Calculated properties

## AuKAt$_{4}$O$_{12}$ [C2, no. 5]
DFT (r2SCAN) results
volume per atom: 15 Å³/atom

## BeRb$_{3}$H$_{5}$ [I4/mcm, no. 140]
DFT (r2SCAN) results
volume per atom: 18 Å³/atom

## RbSb$_{2}$O$_{8}$P [C2/c, no. 15]
DFT (r2SCAN) results
volume per atom: 14 Å³/atom

## BaPr2CuO5 [P4/mbm]
r2SCAN+U results
volume per atom: 15 Å³/atom

## Pd$_{2}$Mg$_{5}$Sc [Immm, no. 71]
DFT (r2SCAN) results
volume per atom: 20 Å³/atom

## Cs3RbK2H6 [C2/m]
r2SCAN+rVV10 results
volume per atom: 27 Å³/atom

## Be$_{5}$Zr [P6/mmm, no. 191]
DFT (r2SCAN) results
volume per atom: 10 Å³/atom

## LaSe$_{2}$F [C2/m, no. 12]
DFT (r2SCAN) results
volume per atom: 23 Å³/atom

## SnZrRh$_{2}$ [I4/mmm, no. 139]
DFT (r2SCAN) results
volume per atom: 17 Å³/atom

## PdLa$_{4}$Te$_{3}$ [Cmmm, no. 65]
r2SCAN+rVV10 results
volume per atom: 33 Å³/atom

## BiP2O7 [P21/c]
DFT (r2SCAN) results
volume per atom: 15 Å³/atom

## TaTi$_{3}$C$_{2}$ [R$\bar{3}$m, no. 166]
DFT (r2SCAN) results
volume per atom: 13 Å³/atom

## Au$_{2}$Mg$_{5}$ [Ibam, no. 72]
DFT (r2SCAN) results
volume per atom: 19 Å³/atom

## Fe$_{2}$Sc$_{3}$Si$_{4}$ [C2/m, no. 12]
DFT (r2SCAN) results
volume per atom: 16 Å³/atom

## In$_{3}$TmSm$_{2}$Te$_{6}$ [C2/m, no. 12]
r2SCAN+rVV10 results
volume per atom: 34 Å³/atom

## In$_{2}$Cu$_{2}$PdNiHf$_{2}$ [P$\bar{4}$m2, no. 115]
DFT (r2SCAN) results
volume per atom: 16 Å³/atom

## cubic rhenium(VI) oxide
DFT (r2SCAN) results
volume per atom: 13 Å³/atom
experiment: volume = 13.02 Å³/atom (diffraction)

## Cs$_{2}$RbCmF$_{6}$ [Fm$\bar{3}$m, no. 225]
DFT (r2SCAN) results
volume per atom: 24 Å³/atom

## In$_{5}$La$_{4}$Ge$_{2}$ [P2/m, no. 10]
DFT (r2SCAN) results
volume per atom: 29 Å³/atom

## C$_{17}$H$_{12}$I$_{2}$N$_{2}$O$_{2}$ [C2, no. 5]
r2SCAN+rVV10 results
volume per atom: 11 Å³/atom

## Fe2ScSnO6 [P1]
r2SCAN+U results
volume per atom: 11 Å³/atom

## La$_{10}$Ge$_{3}$P$_{3}$ [P$\bar{6}$2m, no. 189]
DFT (r2SCAN) results
volume per atom: 29 Å³/atom

## Pt$_{3}$Ni$_{5}$ [P4/mmm, no. 123]
DFT (r2SCAN) results
volume per atom: 12 Å³/atom

## SnLa$_{3}$O [Cmmm, no. 65]
r2SCAN+rVV10 results
volume per atom: 26 Å³/atom

## In$_{2}$Pd$_{2}$Zr [Pmmn, no. 59]
DFT (r2SCAN) results
volume per atom: 20 Å³/atom

## Pd$_{9}$TiLa$_{2}$ [P4/mmm, no. 123]
DFT (r2SCAN) results
volume per atom: 17 Å³/atom

## Fe$_{2}$Gd$_{5}$B$_{6}$ [R$\bar{3}$m, no. 166]
DFT (r2SCAN) results
volume per atom: 16 Å³/atom

## Ni14RhPt [Amm2]
DFT (r2SCAN) results
volume per atom: 11 Å³/atom

## ZnNi$_{5}$Te [P4/mmm, no. 123]
DFT (r2SCAN) results
volume per atom: 13 Å³/atom

## Ni$_{2}$Sb$_{3}$As [Pm, no. 6]
DFT (r2SCAN) results
volume per atom: 20 Å³/atom

## K2S3O6 [Pnma]
DFT (r2SCAN) results
volume per atom: 17 Å³/atom
experiment: volume = 17.43 Å³/atom (diffraction)

## Pd5Pt6Bi [Immm]
DFT (r2SCAN) results
volume per atom: 16 Å³/atom